{"compound": "Cu2InAlTe4", "space_group": "I-4", "method": "GW (G0W0@r2SCAN)", "computed minimum direct energy gap [eV]": 1.60, "computed SOC-corrected band gap [eV]": 1.42, "computed minimum vertical band gap in the presence of SOC [eV]": 1.42}
{"compound": "Ge7Si9", "space_group": "Pm", "method": "HSE06 + SOC", "intrinsic S at 600 K [μV K⁻¹]": -34, "intrinsic S at 900 K [μV K⁻¹]": -13}
{"compound": "MgCd2Te3", "space_group": "Cc", "system": "native cadmium interstitial, at the allowed chemical potentials that minimize its formation energy", "method": "r2SCAN+rVV10 with HSE06 band edges", "remark": "further charges may be stable", "defect formation energy at the valence band maximum (q = +2) [eV]": -1.09, "defect formation energy at the valence band maximum (q = +1) [eV]": 0.53, "defect formation energy at the valence band maximum (q = 0) [eV]": 2.02}
{"compound": "ZrMnGe", "space_group": "P-62m", "method": "r2SCAN + SOC", "Zr orbital moment for magnetization along the c axis [Bohr magnetons]": -0.017, "Mn orbital moment for magnetization along the c axis [Bohr magnetons]": 0.013, "orbital contribution to the Zr magnetic moment with spins oriented along the a axis [Bohr magnetons]": -0.018, "orbital contribution to the Mn magnetic moment with spins oriented along the a axis [Bohr magnetons]": 0.012}
{"compound": "AuSbO4", "space_group": "C2/c", "system": "197Au Mössbauer spectrum", "method": "r2SCAN", "nuclear quadrupole splitting of Au [mm/s]": 1.56, "EFG tensor eigenvalue V_zz for Au [×10²¹ V/m²]": 14.5, "electric field gradient asymmetry η at the gold nucleus": 0.32}
{"compound": "YVO3", "space_group": "P21/c", "measured": "YVO3 (low-temperature perovskite phase (below 75 K), Pnma): ordered moment 1.72 μB (single crystal, for V, neutron diffraction magnetic refinement)", "method": "HSE06", "largest magnitude of the magnetisation integrated over one V-centred atomic sphere [Bohr magnetons]": 1.50}
{"compound": "TiPd5Au2", "space_group": "I4/mmm", "method": "r2SCAN", "EFG tensor eigenvalue V_zz for Au [×10²¹ V/m²]": 3.57, "electric field gradient asymmetry η at the gold nucleus": 0.00}
{"compound": "Nd2Ti2O5S2", "space_group": "I4/mmm", "method": "HSE06", "σ_a/τ (undoped, 900 K) [×10¹⁸ per Ω m s]": 6.1e-05}
{"compound": "CdSbS2Cl", "space_group": "Pnma", "method": "r2SCAN", "hole effective mass including the polaron correction [m_0]": 5.4}
{"compound": "NbP4O12", "space_group": "C2/c", "system": "at 600 kelvin", "method": "r2SCAN", "lattice contribution to the thermal conductivity [W m-1 K-1]": 1.7, "k_L (no isotope scattering) [W m-1 K-1]": 1.7, "κ_ph with boundary scattering for 100 nm grains [W m-1 K-1]": 1.5, "lattice thermal diffusivity α_L [mm²/s]": 0.63, "heat-capacity-weighted mean anharmonic linewidth relative to frequency (%)": 4.4}
{"compound": "SrPdVO5", "space_group": "P-1", "method": "r2SCAN shifted to the HSE06 gap", "optical absorption coefficient for vertical transitions at a wavelength of 589 nm [per μm]": 26}
{"compound": "Ti2Mn2RhIrAl2", "space_group": "P-4m2", "method": "r2SCAN", "electric field gradient asymmetry η at the titanium nucleus": 0.32}